Benchmark for C16H6F10N2 (P-1)

Volume: calculated: r²SCAN+rVV10 10.36 Å³/atom | experiment: 11.07 Å³/atom (153 K, diffraction)